{"compound": "Ca₃SeTe₂", "space_group": "P6̄m2, #187", "method": "rev-vdW-DF2", "C13 [GPa]": 22.12, "C33 [GPa]": 95.05, "C44 [GPa]": 24.26}
{"compound": "Li₂PbSn", "space_group": "P4/mmm, #123", "system": "-3% uniaxial deformation along [110]", "method": "DFT-PBE", "avg. transverse strain εT [%]": 1.007}
{"compound": "cubic perovskite CaHfO3", "space_group": "Pm-3m", "method": "DFT-PBEsol", "calculated Eg (direct) [eV]": 3.939}
{"compound": "Co₂Li₃O₆Ta", "space_group": "C2/m, #12", "method": "MACE-MPA-0 (machine-learned potential)", "atomic volume [Å^3/atom]": 10}
{"compound": "ordered HfGe₀.₅Si₀.₅O₄", "space_group": "I4̄, #82", "method": "DFT-PBE", "remark": "doubtful", "c-axis length [Å]": 10.56}
{"compound": "Co₄Ge₃In", "space_group": "R3, #146", "method": "MACE-MPA-0 (machine-learned potential)", "C44 [GPa]": 57.05, "Voigt-Reuss-Hill Poisson ratio ν_VRH": 0.309, "polycrystalline longitudinal elastic wave velocity vl [km s⁻¹]": 4.985, "vt (polycrystal) [km s⁻¹]": 2.618, "Debye temperature from elastic wave velocities [K]": 367.7}
{"compound": "AlEuGe", "space_group": "P6̄m2, #187", "method": "DFT-PBEsol", "formation enthalpy [eV/atom]": -0.6}
{"compound": "TiNiSi", "space_group": "F-43m", "method": "DFT-PBE", "me* [m₀]": 0.91}
{"compound": "GeIn₂O₇Si", "space_group": "Cm, #8", "method": "PBE+D3", "directional harmonic mean hole mass ⟨1/mh*⟩⁻¹ [m₀]": 2.101}
{"compound": "Al₇N₄P₃", "space_group": "R3m, #160", "method": "PET-MAD-S 1.6 (machine-learned potential)", "GH [GPa]": 67.34, "Hill Young's modulus EH [GPa]": 172.6, "C11 [GPa]": 212.6, "C12 [GPa]": 65.56, "C13 [GPa]": 85.31, "C33 [GPa]": 309.6}
{"compound": "Ge₄Ni₃Pd", "space_group": "Pm, #6", "method": "DFT-PBE", "formation enthalpy [eV/atom]": -0.3}
{"compound": "ScVGe2O7", "space_group": "Cmme", "method": "DFT-r2SCAN", "max. atomic spin moment ms [μB]": 1.880}
{"compound": "AgCl₆InRb₂ double perovskite", "space_group": "Fm3̄m, #225", "method": "DFT-PBEsol", "atomic volume [Å^3/atom]": 27}
{"compound": "HfMoC", "space_group": "P3m1", "method": "DFT (LDA)", "calculated energy band gap [eV]": 0.0}
{"compound": "GaLuO₃", "space_group": "C2/m, #12", "method": "DFT-PBE", "me* [m₀]": 0.33}
{"compound": "t-HfO₂", "system": "+1.5% shear, axes [100] and [001]", "method": "DFT-PBE", "remark": "without LO-TO splitting", "ω_max(Γ) [1/cm]": 659, "experiment": "unstrained HfO2 (P21/c): highest zone-centre phonon = 773 cm⁻¹ (Raman scattering)"}